Simulation summary

## PbBa2GeF12 (C2/m)
PET-MAD-S 1.6 (machine-learned potential) results
heat of formation: -3.19 eV per atom

## Zn2SeTe (R-3m)
GGA-PBEsol results
heat of formation: -0.27 eV per atom

## Si3GeN4SeO (P1)
GGA-PBEsol results
heat of formation: -1.09 eV per atom

## Zn2PdTi (P4/mmm)
GGA-PBEsol results
heat of formation: -0.35 eV per atom

## Ca3Mn4Ge4 (I-43m)
GGA-PBE results
heat of formation: -0.33 eV per atom

## HgCdSe2 (P-4m2)
PET-OMAD-S (machine-learned potential) results
heat of formation: -0.38 eV per atom

## Fe5Pt3Ni2 (P2/m)
r²SCAN results
remark: doubtful: it includes the strain energy of another functional's geometry
heat of formation: -0.20 eV per atom

## Mg2PCl (R3m)
rev-vdW-DF2 results
heat of formation: -0.91 eV per atom

## SnZnO2, ultrathin sheet
GGA-PBEsol results
heat of formation: -1.14 eV per atom

## rutile VO2 (P42/mnm)
GGA-PBEsol results
remark: doubtful: it includes the strain energy of another functional's geometry
heat of formation: -2.44 eV per atom
expt.: formation enthalpy = -713 kJ/mol (tetragonal)

## β-Si3N4 (P63/m), started as P63/m
GGA-PBE results
remark: doubtful: it includes the strain energy of another functional's geometry
heat of formation: -1.10 eV per atom
expt.: formation enthalpy = -828 kJ/mol (powder, 298.15 K, fluorine combustion calorimetry)

## Ti2HfO6 (P-3m1)
LDA results
remark: doubtful: it includes the strain energy of another functional's geometry
heat of formation: -3.55 eV per atom

## B1 GeC
PET-OMAD-S (machine-learned potential) results
remark: doubtful: it includes the strain energy of another functional's geometry
heat of formation: 1.15 eV per atom

## Hg4S3Se (Pm)
GGA-PBEsol results
heat of formation: -0.22 eV per atom

## Sn2Cd4S4TeSe (Amm2)
GGA-PBE results
heat of formation: -0.42 eV per atom

## MgLu2Al (Fm-3m)
MACE-MPA-0 (machine-learned potential) results
heat of formation: -0.24 eV per atom